Crystal & Space group & Case & Method & Remark & Result & measured \\
\hline
(11$\bar{1}$) ErBiO$_4$ surface & P2/c & - & DFT (r2SCAN) & 4f levels left out & ionization potential 7.11 eV & - \\
In$_2$Ti$_5$O$_{12}$ & C2/m & - & DFT (r2SCAN) & - & total magnetic moment per atom 0.00 μ_B/atom & - \\
double perovskite La$_2$CoMnO$_6$ & P2$_1$/c & - & r²SCAN+U & - & computed E$_g$ 1.58 eV & - \\
(100) Zn$_2$VN$_3$ surface & Cmc2$_1$ & - & DFT (r2SCAN) & - & ionization potential 5.43 eV & - \\
Ta8MoGa2Sn & P42/mmc & (112) surface & DFT (r2SCAN) & - & work function 4.00 eV & - \\
NaCa$_2$C$_6$S$_2$ & R3m & - & DFT (r2SCAN) & - & enthalpy of formation -0.87 eV per atom & - \\
Mg$_4$TeSe$_3$ & R3m & - & G0W0 with spin-orbit coupling & - & computed E$_g$ 3.12 eV & - \\
AlSiO$_2$N & Cc & - & G0W0 from r²SCAN & - & computed minimum direct band gap (G0W0+SOC) 7.46 eV; computed E$_g$,dir − E$_g$ (G0W0+SOC) 0.09 eV & - \\
WMoN & P4/nmm & - & DFT (r2SCAN) & - & total magnetic moment per atom 0.00 μ_B/atom & - \\
BaCdSiO4 & Ama2 & - & DFT (r2SCAN) & - & maximum longitudinal piezoelectric constant e$_{33}$ 0.80 C m⁻²; maximum longitudinal piezoelectric strain coefficient 14.4 pC/N; maximum longitudinal piezoelectric voltage coefficient 118.5 mV m/N; maximum shear piezoelectric coefficient 37.8 pC/N; hydrostatic piezoelectric coefficient d$_h$ 5.4 pC/N; maximum electromechanical coupling coefficient k_t² 6.9 % & - \\
HfTi$_2$B$_6$ & P6/mmm & - & the bands' velocities (r²SCAN, with PBEsol's spin-orbit correction) & - & r2SCAN plasma energy including any spin-orbit correction 3.80 eV & - \\
BeZn$_2$GeP$_2$Se$_2$ & P$\bar{4}$m2 & - & DFT (r2SCAN) & - & theoretical density 4.51 g/cm3; decomposition energy (negative if stable) 33 meV per atom; E$_{coh}$ per atom 3.37 eV per atom & - \\
Tl$_4$Si$_2$Te$_5$Se & C2 & - & hybrid DFT (HSE06) & - & computed smallest direct band-gap energy E$_g$,dir 1.25 eV & - \\
SrCaVMoO$_6$ & C2/c & - & DFT (r2SCAN) & - & theoretical density 5.25 g/cm3; decomposition energy (negative if stable) 14 meV per atom; E$_{coh}$ per atom 5.96 eV per atom & - \\
CsAu$_3$S$_2$ & P$\bar{3}$m1 & temperature: 900, bands: hse06, carriers: holes, doping: 19 & strained cells' levels (r²SCAN, without spin-orbit coupling) & - & hole deformation potential 2.7 eV & - \\
(10$\bar{1}$2) InSnTaO$_6$ surface & P321 & - & DFT (r2SCAN) & - & surface energy per unit area 1.34 J/m2 & - \\
LaTe & P-6m2 & wavelength: 633, thickness: 10 & PBEsol, from the optical spectrum & - & ħω_p (Drude) 2.84 eV & - \\
Si$_2$C & P2$_1$ & - & DFT (r2SCAN) & - & average volume per atom 13.2 Å^3/atom & - \\
Ba$_5$AuV$_3$O$_{12}$ & P6$_3$/m & - & r²SCAN+U & - & enthalpy of formation -2.90 eV per atom & - \\
Rb$_2$AgAsSe$_4$ & Fddd & - & r²SCAN+rVV10 & - & enthalpy of formation -0.68 eV per atom & - \\
WMo3O6 & R3 & - & r²SCAN+U & - & enthalpy of formation -1.83 eV per atom & - \\
Ga & R$\bar{3}$m & spin-unpolarized & DFT (r2SCAN) & - & average volume per atom 21.7 Å^3/atom & Ga (Cmcm): volume 18.68 Å³/atom (257 K, diffraction) \\
GeS$_2$ & P2$_1$/c & - & HSE06+D3 & - & average volume per atom 23.2 Å^3/atom & GeS2 (I-42d): volume 22.88 Å³/atom (diffraction) \\
Li$_3$PtGe$_3$ & P$\bar{4}$m2 & - & DFT-PBEsol & - & theoretical density 6.70 g/cm3; decomposition energy (negative if stable) 37 meV per atom; density of states at the Fermi level 0.19 per eV per atom & - \\
HfTaN$_2$ & Pbcm & - & linear response in r²SCAN & - & λ 0.45 & - \\
TaVO$_5$ & Cc & - & r²SCAN+U & - & average volume per atom 14.3 Å^3/atom & TaVO5 (Pnma): volume 16.19 Å³/atom (diffraction) \\
Sc4AsSe3 & P-3m1 & - & DFT-PBEsol & - & enthalpy of formation -1.67 eV per atom & - \\
Sn$_3$W$_4$S$_{11}$ & P3 & - & r²SCAN+rVV10 & - & average volume per atom 22.6 Å^3/atom & - \\
(001) Cu$_2$ZnSiTeS$_3$ surface & Cm & - & DFT (r2SCAN) & - & surface energy per unit area 0.42 J/m2 & - \\
(210) Ra$_6$ThO$_8$ surface & Fm$\bar{3}$m & - & DFT (r2SCAN) & - & surface energy per unit area 0.62 J/m2 & - \\
RbSr$_{10}$SnSb$_9$ & Iba2 & temperature: 300 & r²SCAN+rVV10 & - & κ$_L$ along the highest-κ direction at 300 K (r2SCAN, BTE) 0.42 W/(m·K); average LTC at 300 K excluding isotope scattering, from r2SCAN Boltzmann transport calculations 0.41 W/(m·K); four-phonon scattering rate of heat-carrying phonons normalized to their total rate at 300 K (Boltzmann equation, r2SCAN functional) 12.0 %; phonon MFP at 50% of cumulative κ$_L$ at 300 K from the Boltzmann transport equation with r2SCAN 13.6 nm; lattice thermal conductivity along the a axis at 300 K from the Boltzmann transport equation with r2SCAN 0.42 W/(m·K); lattice contribution to the thermal conductivity along b at 300 K (Boltzmann transport, r2SCAN meta-GGA) 0.39 W/(m·K) & - \\
Ca$_2$Pb$_3$O$_8$ & C2/m & temperature: 300 & Boltzmann equation in PET-MAD, on a structure that the potential relaxed and DFT didn't & - & proportion of lattice thermal conductivity due to interband phonon tunnelling at 300 K (Boltzmann transport, machine-learned interatomic potential) 4.33 %; MLIP-BTE ratio of four-phonon to total scattering for heat-conducting modes at T = 300 K 4.4 %; Λ at κ$_{cum}$/κ$_L$ = 0.5 (MLP-based phonon BTE, 300 K) 63.1 nm; lattice thermal conductivity κ$_a$ at 300 K (Boltzmann transport, ML potential) 4.78 W/(m·K); b-axis lattice thermal conductivity at 300 K (machine-learned interatomic potential, phonon BTE) 6.91 W/(m·K); c-axis lattice thermal conductivity at 300 K from the Boltzmann transport equation with a machine-learned potential 6.36 W/(m·K) & - \\